## Na2AuCoO4 in #6, under biaxial strain of -1% in the (100) plane
DFT (PBEsol) results
maximum first-shell bond length around sodium: 2.570 angstrom
(100) out-of-plane strain: 0.214 %

## LiH3O2 in #12, under biaxial strain of +0.75% in the (001) plane
rev-vdW-DF2 results
volume per atom: 7.6 Å³ per atom
lab value: unstrained LiH3O2 (C2/m): volume = 7.59 Å³/atom (diffraction)

## Gd3NbO7 in C2221, +4.5% shear strain between [010] and [100]
HSE06 hybrid DFT results
calculated band gap Eg: 4.15 eV

## CaPt2AlGa in #129
r2SCAN meta-GGA results
average DOS within approximately ±0.2 eV of the Fermi level: 0.386 states/eV per atom
G_Hill: 41.47 GPa
isotropic Young's modulus in the Voigt–Reuss–Hill (VRH) scheme: 111.5 GPa
C11: 149.5 GPa
C12: 99.68 GPa
C13: 98.70 GPa

## FeGa2 in P4/mmm
r2SCAN meta-GGA results
remark: not the ground state; doubtful
average DOS within approximately ±0.2 eV of the Fermi level: 0.662 states/eV per atom
mean Fermi speed: 4.228 10⁵ m/s

## Co2Al2Cu in #160
r2SCAN meta-GGA results
net magnetic moment μ: 0.58 μ_B/atom

## Sc2MnNi3 in #65, uniaxial strain ∥ [001]: +1.6%
WC results
net magnetic moment μ: 0.65 μ_B/atom

## Cu3AsTe4 in #31, under biaxial strain of -0.75% in the (001) plane
HSE06 hybrid DFT results
average DOS within approximately ±0.4 eV of the Fermi level: 0.220 states/eV per atom

## ScCr2AlO6 in #146
r2SCAN meta-GGA results
E_form: -2.97 eV/atom

## Fe5Si in #164, under biaxial strain of -0.5% in the (0001) plane
v2-sregTM results
net magnetic moment μ: 1.60 μ_B/atom

## 3R-Ta2CS2, under biaxial strain of +1% in the (0001) plane
OFR2 results
average DOS within approximately ±0.2 eV of the Fermi level: 0.283 states/eV per atom

## Al3N2P in #36
PET-OMAD-S (machine-learned potential) results
wavenumber of the lowest-lying optical phonon at the Brillouin zone centre (negative if imaginary): 169.4 1/cm

## RbMgIrCl6 in P312
HSE06 hybrid DFT results
reflectance at 589 nm: 8.550 %
index of refraction at 589 nm: 1.827
k (589 nm): 0.000
index of refraction at 193 nm: 2.349
k (193 nm): 1.017

## Sn2VMo2Se10 in #164, fixed Sn2VMo2S10 cell
HSE06 hybrid DFT results
net magnetic moment μ: 0.08 μ_B/atom

## Ba2Sc2O5 in #123, at 6 GPa
HSE06 hybrid DFT results
remark: doubtful: two programs disagree under PBEsol
calculated band gap Eg: 3.04 eV

## PrMo2Si2C in #123
vdW-DF3-opt1 results
remark: 4f levels left out
calculated band gap Eg: 0.00 eV

## Ba2ZnS3 in Pnma
PET-OMat-S+D3(BJ) (machine-learned potential) results
volume per atom: 26.4 Å³ per atom
lab value: volume = 26.74 Å³/atom (diffraction)

## NbCu6Al5 in Cmmm
DFT (PBEsol) results
remark: doubtful: it relaxed to a cell whose proportions differ from the given one's by over 8%; without LO-TO splitting
top zone-centre optical mode: 374 1/cm

## Ba3SrPd4Te4 in #5, under biaxial strain of +0.75% in the (010) plane
DFT (PBEsol) results
volume per atom: 28.2 Å³ per atom

## alpha-SnSe, +2.4% [100]/[010] shear strain
LDA (VWN) results
hole conductivity effective mass (directional harmonic mean): 0.299 mₑ
lab value: unstrained SnSe (orthorhombic, distorted NaCl, Pnma): hole mass = 0.15 m_e

## KBiRu2O6 in P4/mmm
SevenNet-l3i5 (machine-learned potential) results
wavenumber of the lowest-lying optical phonon at the Brillouin zone centre (negative if imaginary): -133.9 1/cm

## BeCuGaTe3 in #9
DFT-LDA results
remark: doubtful: it includes the strain energy of another functional's geometry
E_form: -0.26 eV/atom

## CrRh in #221
r2SCAN meta-GGA results
average DOS within approximately ±0.2 eV of the Fermi level: 1.023 states/eV per atom
mean Fermi speed: 3.830 10⁵ m/s
spin polarisation near the Fermi level: 73.95 %
G_Hill: 52.91 GPa
isotropic Young's modulus in the Voigt–Reuss–Hill (VRH) scheme: 145.6 GPa
largest on-site spin moment: 2.980 μ_B

## CdTe in #181
DFT (PBEsol) results
volume per atom: 30.4 Å³ per atom
lab value: CdTe (F-43m): volume = 34.01 Å³/atom (diffraction)

## Ba2Ni2Al in #71
MACE-MPA-0 (machine-learned potential) results
remark: without LO-TO splitting
top zone-centre optical mode: 308 1/cm

## SrPbHf2O6 in #51, ordered Pmma structure with 33% unlike-atom pairs
HSE06 hybrid DFT results
remark: doubtful: it includes the strain energy of another functional's geometry
energy difference ΔE with respect to the Imm2 ordered configuration: 0.656 meV per atom

## Pt3Ag7 in C2/m, -0.75% biaxial strain in the (001) plane
HSE06 hybrid DFT results
calculated band gap Eg: 0.00 eV

## OsCo5Ga6 in Immm
DFT (PBEsol) results
volume per atom: 12.0 Å³ per atom

## epsilon-FeSi in P213, at 12 GPa
PBE0 results
calculated band gap Eg: 1.94 eV
lab value: FeSi (P213) at ambient pressure: band gap = 0.06 eV (electrical transport)

## CO2 in Pnma, at 2 GPa
r²SCAN+D3(BJ) results
wavenumber of the lowest-lying optical phonon at the Brillouin zone centre (negative if imaginary): 58.21 1/cm

## GaFe in #221
PET-OMat-S (machine-learned potential) results
Debye temperature ΘD from the average sound velocity: 372.7 K

## Sr2LaFe3O9 in #164
r2SCAN meta-GGA results
average DOS within approximately ±0.4 eV of the Fermi level: 0.222 states/eV per atom
spin polarisation near the Fermi level: -10.23 %
largest on-site spin moment: 3.495 μ_B
lab value: Sr2LaFe3O9 (P-3c1): ordered moment = 3.28 μB (for Fe, 5 K, neutron powder diffraction)